## monoclinic KBiO$_{2}$ (C2/c)
r²SCAN results
bulk elastic modulus: 33 GPa

## tetragonal Hf$_{3}$NbN$_{4}$ (I4/mmm)
GGA-PBEsol results
bulk elastic modulus: 292 GPa

## monoclinic Rb$_{3}$GdSc$_{2}$O$_{6}$ (C2/m)
r²SCAN results
bulk elastic modulus: 98 GPa

## monoclinic YSiTe$_{3}$ (P2$_{1}$/c)
r²SCAN+rVV10 results
bulk elastic modulus: 40 GPa

## orthorhombic NaSr$_{4}$GaAs$_{2}$Te$_{3}$ (Cccm)
r²SCAN+rVV10 results
bulk elastic modulus: 39 GPa

## Ni23OsSi8 (P4/mmm)
r²SCAN results
bulk elastic modulus: 242 GPa

## CsGaS$_{2}$-mC64
r²SCAN results
bulk elastic modulus: 30 GPa

## orthorhombic Pt$_{5}$Al$_{2}$Ge (Pbam)
r²SCAN results
bulk elastic modulus: 201 GPa

## Al7Si4As7 (P3m1)
r²SCAN results
bulk elastic modulus: 79 GPa

## MnRu2Ga3 (P-3m1)
r²SCAN results
bulk elastic modulus: 178 GPa

## cubic Li$_{3}$FeO$_{4}$ (I$\bar{4}$3m)
r²SCAN+U results
bulk elastic modulus: 97 GPa

## orthorhombic Ta$_{3}$S$_{2}$ (Aem2)
r²SCAN results
bulk elastic modulus: 129 GPa

## MgAl2O4 (Pmma)
r²SCAN results
bulk elastic modulus: 190 GPa
measured: MgAl2O4 (Fd-3m): bulk modulus 196.2 GPa

## tetragonal Pt$_{4}$Al (P4/m)
GGA-PBEsol results
bulk elastic modulus: 261 GPa

## orthorhombic LaPa$_{3}$N$_{4}$ (Cmmm)
r²SCAN results
bulk elastic modulus: 200 GPa

## tetragonal ordered HgGe$_{0.5}$Si$_{0.5}$P$_{2}$ (I$\bar{4}$2m)
r²SCAN+rVV10 results
bulk elastic modulus: 81 GPa

## tetragonal Sr$_{5}$CdP$_{2}$F (I4/mcm)
r²SCAN results
bulk elastic modulus: 38 GPa

## Zn11Mn6Fe6O32 (R32)
r²SCAN+U results
bulk elastic modulus: 176 GPa

## inverse spinel Mg2TiO4 (Imma)
GGA-PBEsol results
bulk elastic modulus: 154 GPa
measured: Mg2TiO4 (alloy, Fd-3m): bulk modulus 175 GPa (synchrotron XRD in diamond-anvil cell to 14.9 GPa)

## TaGaSb (P4/nmm)
r²SCAN results
bulk elastic modulus: 134 GPa

## K2NaSrCaY3Mn4O16 (P-1)
r²SCAN results
bulk elastic modulus: 130 GPa

## tetragonal Sc$_{4}$Rh$_{3}$Sn (P4/mmm)
r²SCAN results
bulk elastic modulus: 116 GPa

## MnFe3Pd4 (P4mm)
r²SCAN results
bulk elastic modulus: 161 GPa

## cubic Y$_{4}$GaSe$_{8}$ (F$\bar{4}$3m)
r²SCAN+rVV10 results
bulk elastic modulus: 43 GPa

## tetragonal Ba$_{12}$TiO$_{8}$(O$_{2}$)$_{6}$ (I4/mmm)
r²SCAN results
bulk elastic modulus: 80 GPa

## tetragonal GdAsO$_{4}$ (P4/nbm)
r²SCAN results
bulk elastic modulus: 154 GPa

## tetragonal Ni$_{4}$Zn$_{2}$AlGe (P4/mmm)
r²SCAN results
bulk elastic modulus: 177 GPa

## α-TiP (Ti(HPO$_{4}$)$_{2}$·H$_{2}$O)
r²SCAN+rVV10 results
bulk elastic modulus: 32 GPa

## triclinic Cs$_{2}$Cu$_{3}$Au$_{3}$S$_{4}$ (P$\bar{1}$)
r²SCAN+rVV10 results
bulk elastic modulus: 18 GPa

## tetragonal Zr$_{5}$Ni$_{2}$Sb (I4/mcm)
r²SCAN results
bulk elastic modulus: 112 GPa

## hexagonal ZrTiMnAl$_{3}$ (P6$_{3}$mc)
r²SCAN results
bulk elastic modulus: 113 GPa

## tetragonal Cu$_{2}$MgO$_{4}$ (I4$_{1}$/amd)
r²SCAN+U results
bulk elastic modulus: 84 GPa